DFT results

## TaScBa₂O₆ in P4/mmm
PW91 results
computed minimum direct band gap: 1.213 eV
measured: TaScBa2O6 (Fm-3m): band gap = 4.66 eV (powder, diffuse reflectance)

## AuAlSe2 in Pmn21, -1.2% uniaxial strain along [100]
rVV10 results
computed minimum direct band gap: 0.236 eV

## TiHfScNaO₆ in F-43m
PBEsol results
computed minimum direct band gap: 1.149 eV

## GaAlO₃ in R-3, +1.5% biaxial strain in the (0001) plane
PBEsol results
computed minimum direct band gap: 3.806 eV
measured: GaAlO3 (alloy, R-3c): band gap = 6.45 eV (film, XPS energy-loss onset)

## antifluorite Li2S in Fm-3m
r2SCAN results
computed minimum direct band gap: 4.871 eV

## ordered In₀.₅Al₀.₅Sb in P3m1
GW (G0W0 from PBE) results
computed minimum direct band gap: 0.709 eV

## NaLiNb2O6 in R3, +2.25% shear strain between [0001] and [11-20]
PBE0 results
computed minimum direct band gap: 5.271 eV

## ZrSiO₄ in P-6m2
r2SCAN results
computed minimum direct band gap: 5.402 eV

## GeSc₂SeTe₃, free-standing 2D crystal
HSEsol results
computed minimum direct band gap: 0.990 eV

## InAlO₃ in P6₃/mmc
GW (G0W0 from PBEsol) results
computed minimum direct band gap: 4.134 eV

## La2YAlO6 in Amm2
PBEsol results
computed minimum direct band gap: 3.041 eV

## ordered W₀.₅Mo₀.₅SeTe in P3m1, -1.5% biaxial strain in the (0001) plane, other dimensions held
GW (G0W0 from PBE) results
computed minimum direct band gap: 1.613 eV